Simulation summary

* Pb4SnSe5 [R-3m]: MACE-MPA-0 (machine-learned potential) formation energy -0.55 eV per atom
* ScV2B6 [P63/mmc, hexagonal]: LAK computed band gap 0.00 eV
* Ga2SSeTe [Cm, monoclinic]: evGW0@r2SCAN computed smallest direct gap 2.055 eV
* ordered MgCo5As1.5P0.5 [C2, monoclinic]: HSE06 hybrid DFT (remark: doubtful: it relaxed to a cell whose proportions differ from the given one's by over 8%) magnetic moment 1.13 μB per atom
* 1T-Nb2CS2, at 1 gigapascals: BEEF-vdW volume 16.4 Å³ per atom; vs experiment: Nb2CS2 (P-3m1) at ambient pressure: volume 15.82 Å³/atom (diffraction)
* Ti5Fe3 [Cmmm, orthorhombic]: r2SCAN meta-GGA elastic Debye temperature 399.2 K
* CaFeOTe [Cmcm, orthorhombic]: r2SCAN meta-GGA formation energy -1.66 eV per atom
* Nb5In2Sn [I4/mmm]: SevenNet-l3i5 (machine-learned potential) formation energy -0.05 eV per atom
* In4Sb3PS4 [Cm, monoclinic]: PET-OMAD-S (machine-learned potential) lowest optical phonon at the zone centre (negative if imaginary) 47.56 cm⁻¹
* Al5GaN5As [P1, triclinic], +2.4% equibiaxial strain in (001): HSE06 hybrid DFT volume 12.5 Å³ per atom
* InAl3B2N6 [P3m1], at 10 GPa: PBE0 computed band gap 2.93 eV
* Au3TeO3F3 [R3, rhombohedral]: HSE06 hybrid DFT lowest optical phonon at the zone centre (negative if imaginary) -148.1 cm⁻¹
* Ni5CoCu4Bi2 [Cm, monoclinic]: DFT-LDA (remark: doubtful: it includes the strain energy of another functional's geometry) formation energy 0.25 eV per atom
* ordered Cu2Si0.5Ge0.5Te3 [Cm, monoclinic], ε_biax = -2.4% in the (100) plane, all other strains zero: r2SCAN meta-GGA computed band gap 0.00 eV
* BAl6P2As5 [Imm2, orthorhombic], +0.5% equibiaxial strain in (001): HSE06 hybrid DFT computed smallest direct gap 1.438 eV
* ScAl6GaP8 [P3m1, trigonal]: DFT (PBEsol) hole mass (harmonic mean over directions) 0.426 m_e
* LaIn3 [Pm-3m, cubic]: PET-MAD-S 1.6 (machine-learned potential) formation energy -0.60 eV per atom; vs experiment: formation enthalpy -49.94 kcal/mol (AuCu3 type, 298 K, DTA)
* TiRuRhB [F-43m, cubic]: HSE06 hybrid DFT formation energy -0.59 eV per atom
* NaK3ZrSe2S2 [Cmm2, orthorhombic]: r2SCAN meta-GGA electron effective mass 0.79 electron masses
* La3Au3Sb2AsH3 [R3, rhombohedral]: DFT (PBEsol) shear modulus (Hill average) 45.26 GPa, Young's modulus (Hill average) 114.9 GPa, elastic constant C11 174.9 GPa, elastic constant C12 64.18 GPa, elastic constant C13 51.84 GPa
* HfZr3Se8 [P-4m2]: MACE-MPA-0+D3(BJ) (machine-learned potential) formation energy -1.10 eV per atom
* ordered AuIn0.5Ga0.5Te2 [I-42m, tetragonal]: DFT (PBEsol) formation energy -0.18 eV per atom
* ScIr2Ga [Fm-3m, cubic]: r2SCAN meta-GGA (remark: doubtful) density 13.76 g/cm³
* In4GeBi2Te [I-42m, tetragonal], at the lattice parameters of In4GeSb2Te: B1WC (remark: doubtful: the run may have ended in a false, metastable or unconverged electronic or spin state) computed band gap 0.28 eV
* Mn2CoGe [P4/mmm], -3% biaxial strain in the (001) plane: rVV10 computed band gap 0.00 eV
* Rb4CuAu3O8 [Cm], at 2 GPa: WC computed smallest direct gap 0.627 eV
* Sn3Pb3STe5 [Cm]: PET-OMAD-S (machine-learned potential) lowest optical phonon at the zone centre (negative if imaginary) 25.01 cm⁻¹
* WIr2Co [Ama2, orthorhombic]: r2SCAN meta-GGA elastic Debye temperature 423.5 K
* B8N2AsP3Sb2 [C2]: r2SCAN meta-GGA density 4.777 g/cm³, mean distance to the nearest neighbour 1.794 Å, lattice constant a 6.448 Å, lattice constant b 8.789 Å, lattice constant c 6.451 Å, β of the conventional cell 90.01 °
* MnNiGa2 [P4/mmm, tetragonal]: MACE-MPA-0 (machine-learned potential) (remark: doubtful: it relaxed to a cell whose proportions differ from the given one's by over 8%) volume 13.2 Å³ per atom
* Ca2AgCuS2F2 [P-4m2, tetragonal], at the lattice parameters of Sr2AgCuS2F2: HSE06 hybrid DFT computed band gap 2.08 eV
* ordered Cd0.125Mg0.875S0.75Se0.25 [P3m1, trigonal]: r2SCAN meta-GGA hole mass (harmonic mean over directions) 0.699 m_e, shear modulus (Hill average) 19.81 GPa, Young's modulus (Hill average) 53.34 GPa, elastic constant C11 86.21 GPa, elastic constant C12 48.41 GPa